Computed values

| crystal | symmetry | case | functional | remark | result | experiment |
|---|---|---|---|---|---|---|
| BaCu2S2 | I4/mmm | - | r²SCAN | - | volume 19 Å³ per atom | BaCu2S2 (Pnma): volume = 19.51 Å³/atom (diffraction) |
| Ti4InAlO2 | P-6m2 | (10-10) biaxial strain, ε = +1.6% | LDA | - | density of states within about 0.2 eV of the Fermi level 0.691 states/eV per atom | - |
| 3C-SiC | F-43m | - | r²SCAN | - | shear modulus (Hill average) 204.4 GPa; Young's modulus (Hill average) 471.8 GPa; energy relative to the P63mc structure 0.15 meV/atom; Poisson's ratio (Hill average) 0.154; Vickers hardness (empirical estimate) 30.87 GPa | shear modulus = 186 GPa (β), Young's modulus = 470 GPa (sphalerite), Poisson's ratio = 0.16 (beta, ceramic, sintered, about 93% dense), Vickers hardness = 2550 kgf/mm² (β, ceramic, 2 kgf load, hot pressed) |
| AgRhPtBi | F-43m | - | RPBE | - | density of states within about 0.2 eV of the Fermi level 0.777 states/eV per atom; mean Fermi velocity 3.657 10⁵ m/s | - |
| RbAgAu6S4 | Cm | - | LDA | - | calculated band gap 0.9 eV | - |
| Ba4AlSn3 | Pmm2 | - | RPBE | - | density of states within about 0.2 eV of the Fermi level 0.471 states/eV per atom | - |
| LiCoO2 | P63mc | - | GW (G0W0 from PBE) | doubtful: differences from other cells or methods may come from unequal k-meshes, smearings or other settings | calculated band gap 2.0 eV | - |
| Mg2SnSiN4 | I-4 | (001) biaxial strain, ε = -2% | PBE+D3 | - | electron effective mass 0.27 electron masses | - |
| KLaHfTiO6 | F-43m | under 4 GPa pressure | PBEsol | doubtful | hole mass (harmonic mean over directions) 1.260 m_e | - |
| Mo2Co | Fm-3m | under 16 GPa pressure | PBEsol | - | density of states within about 0.2 eV of the Fermi level 1.162 states/eV per atom | - |
| rock-salt NbC | Fm-3m | - | SevenNet-l3i5 (machine-learned potential) | - | volume 11 Å³ per atom | volume = 11.16 Å³/atom (diffraction) |
| HfNb3N4 | C2/m | - | revPBE | doubtful: it includes the strain energy of another functional's geometry | energy relative to the Imm2 order -3.313 meV/atom | - |
| potarite (PdHg) | P4/mmm | (001) biaxial strain, ε = +3% | PBE | - | lattice constant a 3.176 Å; lattice constant c 3.624 Å; density 13.94 g/cm³; mean distance to the nearest neighbour 2.886 Å; shortest distance from Pd to its first shell of neighbours 2.886 Å; longest distance from Pd to its first shell of neighbours 3.176 Å | unstrained PdHg (potarite, P4/mmm): density = 15.09 g/cm³ (calculated from cell, X-ray); unstrained PdHg (potarite, tetragonal, P4/mmm): a = 3.02, c = 3.706 Å |
| Mg2Cd6S3Se5 | Cm | (001) biaxial strain, ε = -1% | r²SCAN | - | volume 27 Å³ per atom | - |
| NaSbCrO4 | P4322 | - | PBE+U | - | formation energy -1.9 eV per atom | - |
| BiSe | P63/mmc | - | PBE+D3(BJ) | - | density 8.941 g/cm³; mean distance to the nearest neighbour 3.052 Å; lattice constant a 3.832 Å; lattice constant c 8.412 Å; shortest distance from Bi to another atom 3.052 Å | BiSe (hexagonal, P-3m1): density = 8.4 g/cm³ |